Computed values

When marcasite iron(II) disulfide (Pnnm, no. 58) is calculated with PET-OMat-S (machine-learned potential), the volume is 14 Å³/atom. Experimentally, FeS2 (Pnnm) has a volume of 13.61 Å³/atom (diffraction).
We ran MACE-MPA-0 (machine-learned potential) on ordered Cd₀.₅Zn₀.₅Te (P-4m2, no. 115) and found that its lowest optical phonon at the zone centre (negative if imaginary) is 40.02 cm⁻¹.
When C14 Laves phase TaFe₂ is calculated with GGA-PBEsol, the net moment is 0.8 μB/atom.
We ran PET-OMat-S (machine-learned potential) on Rb₂SnF₆ (rubidium hexafluorostannate) (P-3m1, no. 164) and found that its volume is 18 Å³/atom.
When HfTiNbN₃ (P3m1, no. 156) is calculated with GGA-PBEsol, the volume is 10 Å³/atom.
When ordered AlP₀.₂₅As₀.₂₅Sb₀.₅ (P3m1, no. 156) is calculated with PET-MAD-S 1.6 (machine-learned potential), the volume is 25 Å³/atom.
When Ga₅AlAs₆ (Cm, no. 8) is calculated with MACE-MPA-0+D3(BJ) (machine-learned potential), the shear modulus (Hill average) is 36.70 GPa and the Young's modulus (Hill average) is 94.92 GPa.
We ran GGA-PBE on zincblende zinc sulphide and found that its static permittivity is 9. As measured, it has a static permittivity of 8.9 (300 K, oscillator fit to infrared reflectivity).
We ran GGA-PBE on CsCu₂I₃ (Cmcm, no. 63) (ε_biax = +0.75% in the (010) plane) and found that its hole mass (harmonic mean over directions) is 1.423 m_e.
When Ge₂Bi₂Te₅ (Cm, no. 8) (ε_biax = +2% in the (010) plane) is calculated with HSE06@PBE, the calculated smallest direct gap is 0.629 eV.
We ran GGA-PBEsol on CaTiGa₄ (P6/mmm, no. 191) and found that its energy of formation is -0.3 eV/atom.
We ran GFN1-xTB (tight binding) on Sn5SiGe6 (P3m1) (-3% biaxial strain in the (11-20) plane) and found that its volume is 27 Å³/atom.